Simulation summary

Crystal, Symmetry, Case, Functional, Result, experimental value
InAuPdY, #216, -, DFT-r2SCAN, unit-cell parameter a 6.853 Å, -
Ga4As3Bi, #215, -, DFT-r2SCAN, unit-cell parameter a 5.840 Å, -
Sr4NiO6, R-3c, "Se substituting for O, 8.33% Se", DFT-r2SCAN, unit-cell parameter a 9.899 Å; c lattice constant 12.20 Å; mean dopant–nearest-neighbour distance 1.963 Å; relative change in mean atomic volume 7.266 %, -
IrTa3, #223, "Pt_Ir, 1 in every 8 substituted", DFT-r2SCAN, unit-cell parameter a 5.148 Å; mean dopant–neighbour distance over the 12 closest atoms 2.894 Å; relative change in mean atomic volume 0.153 %, -
MgCdZnO3, P-4m2, "Cl substituting for O (next to 2 Cd and 2 Zn), 1 in 24", DFT-r2SCAN, unit-cell parameter a 3.360 Å; c lattice constant 14.35 Å; mean dopant–neighbour distance over the 4 closest atoms 2.474 Å; relative change in mean atomic volume 2.641 %, -
Zn8S7Se, P-4m2, "Cd substituting for Zn (site 2 of 4), 12.5% Cd", DFT-HSE06, unit-cell parameter a 3.894 Å; c lattice constant 22.14 Å; mean dopant–neighbour distance over the 4 closest atoms 2.522 Å, -
AlWTa2, #123, -, DFT-r2SCAN, unit-cell parameter a 3.335 Å; c lattice constant 6.034 Å; D_calc 14.17 g/cc; ⟨d_NN⟩ 2.794 Å; average bond length from Ta to its 14 closest atoms 2.984 Å, -
TaSe2H, #160, -, r²SCAN+D3(BJ), unit-cell parameter a 3.420 Å; c lattice constant 19.98 Å, -
ScHfN2, P63/mmc, "C substituting for N, 1 in 16", DFT-r2SCAN, unit-cell parameter a 3.180 Å; c lattice constant 10.62 Å; mean dopant–neighbour distance over the 6 closest atoms 2.259 Å; relative change in mean atomic volume 0.599 %, -
pseudobrookite-type Ti2MgO5, -, "Si_O (next to 2 Mg and 2 Ti), 1 in every 30 substituted", DFT-HSE06, unit-cell parameter a 3.742 Å; length of lattice vector b 9.739 Å; c lattice constant 10.29 Å; mean dopant–neighbour distance over the 4 closest atoms 2.493 Å; relative change in mean atomic volume 3.986 %, -
TiNb3Mo4, Pmmm, -, DFT-r2SCAN, unit-cell parameter a 3.208 Å; length of lattice vector b 4.527 Å; c lattice constant 9.048 Å, -
Cu3Ni2Ba, #63, "Pd_Ni, 1 in every 8 substituted", DFT-r2SCAN, unit-cell parameter a 10.15 Å; length of lattice vector b 7.984 Å; c lattice constant 4.965 Å; mean dopant–neighbour distance over the 8 closest atoms 2.537 Å; relative change in mean atomic volume 1.828 %, -
ordered Hf0.4Zr0.6Se2, #12, -, HSE06+D3, unit-cell parameter a 23.26 Å; length of lattice vector b 3.759 Å; c lattice constant 9.075 Å; D_calc 6.101 g/cc; ⟨d_NN⟩ 2.669 Å; lattice parameter β (conventional cell) 103.0 degrees, -
AlCu9NiRu, #156, -, DFT-r2SCAN, unit-cell parameter a 4.046 Å; c lattice constant 9.985 Å, -
Al2MgO4, #141, "Cr_Al, 1 in every 8 substituted", DFT-r2SCAN, unit-cell parameter a 5.738 Å; c lattice constant 8.110 Å; mean dopant–neighbour distance over the 6 closest atoms 1.991 Å; relative change in mean atomic volume 1.299 %, -
CrOCl, #59, -, r²SCAN+rVV10, unit-cell parameter a 3.184 Å; length of lattice vector b 3.859 Å; c lattice constant 7.672 Å; D_calc 3.645 g/cc; ⟨d_NN⟩ 2.091 Å; mean layer spacing 7.673 Å, "a = 3.179 Å (on the paper's own axes), density = 3.5 g/cm³"
GaIn4B2As7, #44, -, DFT-r2SCAN, unit-cell parameter a 3.975 Å; length of lattice vector b 28.32 Å; c lattice constant 5.670 Å, -
Zn6Ag5La3, #12, -, DFT-r2SCAN, unit-cell parameter a 14.20 Å; length of lattice vector b 9.477 Å; c lattice constant 4.503 Å, -
NiAs-type SnCu, P63/mmc, "As substituting for Cu, 25% As", DFT-r2SCAN, unit-cell parameter a 4.178 Å; c lattice constant 5.401 Å; mean dopant–neighbour distance over the 8 closest atoms 2.940 Å; relative change in mean atomic volume 9.843 %, -
Pt3La3Ge, #2, -, DFT-r2SCAN, unit-cell parameter a 4.256 Å; length of lattice vector b 5.972 Å; c lattice constant 14.30 Å, -
V2TaHfGe2, #99, -, DFT-r2SCAN, unit-cell parameter a 3.627 Å; c lattice constant 7.173 Å, -
Sn2Mg6Sr, #123, "Bi_Sn, 1 in every 8 substituted", DFT-r2SCAN, unit-cell parameter a 4.634 Å; c lattice constant 10.88 Å; mean dopant–neighbour distance over the 5 closest atoms 3.008 Å; relative change in mean atomic volume 0.722 %, -
BaSi2, #212, "Nb_Si, 1 in every 16 substituted", DFT-r2SCAN, unit-cell parameter a 6.789 Å; mean dopant–neighbour distance over the 3 closest atoms 2.555 Å; relative change in mean atomic volume 2.349 %, -
NiAgCu2In2, P3m1, -, DFT-r2SCAN, unit-cell parameter a 4.429 Å; c lattice constant 5.416 Å, -
GaAu, #62, -, DFT-r2SCAN, unit-cell parameter a 6.110 Å; length of lattice vector b 3.656 Å; c lattice constant 6.353 Å, "a = 6.267, b = 3.421, c = 6.397 Å (diffraction, on the paper's own axes)"
ZrY3As4, #65, -, DFT-r2SCAN, unit-cell parameter a 8.106 Å; length of lattice vector b 11.42 Å; c lattice constant 4.036 Å, -
In5CuSe8, #5, -, DFT-PBEsol, unit-cell parameter a 8.116 Å; length of lattice vector b 11.51 Å; c lattice constant 8.119 Å, -
Al2GaAs2Sb, #44, -, DFT-r2SCAN, unit-cell parameter a 4.128 Å; length of lattice vector b 12.38 Å; c lattice constant 5.827 Å, -
In2Tl3I5, #12, "Cd_In, 1 in every 6 substituted", DFT-r2SCAN, unit-cell parameter a 16.41 Å; length of lattice vector b 4.946 Å; c lattice constant 12.11 Å; mean dopant–neighbour distance over the 6 closest atoms 3.346 Å; relative change in mean atomic volume -1.310 %, -
La6AsP2Te3, #2, "S_P, 1 in every 8 substituted", DFT-r2SCAN, unit-cell parameter a 4.393 Å; length of lattice vector b 9.014 Å; c lattice constant 10.03 Å; mean dopant–neighbour distance over the 6 closest atoms 3.013 Å; relative change in mean atomic volume -0.278 %, -
MnTiGe, #46, "Hf_Ti (11-fold site), 1 in every 12 substituted", DFT-PBEsol, unit-cell parameter a 7.187 Å; length of lattice vector b 10.92 Å; c lattice constant 6.351 Å; mean dopant–neighbour distance over the 11 closest atoms 2.744 Å; relative change in mean atomic volume 1.023 %, -
WV2TiN2, #44, -, DFT-r2SCAN, unit-cell parameter a 3.936 Å; length of lattice vector b 4.221 Å; c lattice constant 8.264 Å; D_calc 8.747 g/cc; ⟨d_NN⟩ 2.001 Å; shortest interatomic distance 1.969 Å, -